| Crystal | Symmetry | System | Method | Remark | Volume [Å³ per atom] | measured |
|---|---|---|---|---|---|---|
| gamma-MoC | P-6m2 | - | PBEsol | - | 10.2 | - |
| hexagonal ZnTe | P6_3mc | - | Stillinger-Weber (force field) | - | 28.4 | volume = 27.59 Å³/atom (diffraction) |
| MgGeS2 | P4/mmm | - | r²SCAN+rVV10 | - | 18.5 | - |
| InSeBr | P3m1 | - | r²SCAN+D3(BJ) | - | 28.3 | - |
| LaFCl2 | P6_3/mmc | - | HSE06+D3 | - | 24.4 | - |
| C28H30O2S2 | P-1 | under 2 GPa | PET-MAD-S 1.6+D3(BJ) (machine-learned potential) | - | 8.3 | C28H30O2S2 (P-1) at ambient pressure: volume = 9.95 Å³/atom (293 K, diffraction) |
| C8H4N2 | P2_1/c | - | rVV10 | - | 10.9 | volume = 11.77 Å³/atom (293 K, diffraction) |
| Sn3Ge4S3Se4 | R3m | - | PET-OMat-S (machine-learned potential) | - | 24.5 | - |
| IrFeBi2O8 | Cmmm | - | r2SCAN | - | 12.7 | - |
| C22H10Cl4N2 | P-1 | under 1.5 GPa | BEEF-vdW | - | 12.1 | C22H10Cl4N2 (P-1) at ambient pressure: volume = 12.57 Å³/atom (174 K, diffraction) |
| CoPtCu5 | R3m | +2.4% biaxial strain in the (0001) plane | r2SCAN | - | 12.5 | - |
| BaSrZrTaO6 | P4/nmm | - | r²SCAN+D3(BJ)-ATM | - | 13.9 | - |
| Ni5PdSi3 | Amm2 | - | PBEsol | - | 11.3 | - |
| C6H4ClNO | P2_1 | under 0.5 GPa | rVV10 | doubtful: it relaxed to a cell whose proportions differ from the given one's by over 8% | 10.9 | - |
| Rb2AgCrI6 | P-3m1 | spins alternating (0001) planes | PBEsol | - | 37.9 | - |
| SnGe4S2Te3 | Cm | - | PBEsol | - | 24.2 | - |